| Crystal | Symmetry | lab value | Theory | Theoretical band gap E_g [eV] |
|---|---|---|---|---|
| Ca₂SnO₄ (calcium tin oxide) | Imma | Ca2SnO4 (Pbam): band gap = 5.05 eV | r2SCAN | 2.70 |
| SrGaAs (strontium gallium arsenide) | Pnma | - | r2SCAN+rVV10 | 0.00 |
| Ba2Ru3O10 | C2/m | - | r2SCAN | 0.26 |
| Ba3SrS4 | Cmmm | - | r2SCAN+rVV10 | 2.52 |
| CuAl2-type BFe₂ | - | band gap = 0 eV (a metal, no gap) | r2SCAN | 0.00 |
| Ba₂AuAs (barium gold arsenide) | Fm3̄m | - | r2SCAN+rVV10 | 0.80 |
| BaTi(PO4)2 | C2/m | BaTi(PO4)2 (phase not stated): band gap = 3.8 eV (298 K) | r2SCAN | 3.14 |
| KGdS2 | R-3m | KGdS2 (R-3m): band gap = 3.76 eV (doped, band edge in photoluminescence excitation) | r2SCAN+rVV10 | 2.65 |
| MnPdO₄ (manganese palladium oxide) | C2/m | - | r2SCAN+U+rVV10 | 1.52 |
| MnTi₂S₆ (manganese titanium sulfide) | P3̄m1 | - | r2SCAN+rVV10 | 0.16 |
| Lu4Hf3O12 | P-1 | - | r2SCAN | 5.04 |
| LuMoO4Cl | P-1 | - | r2SCAN | 3.23 |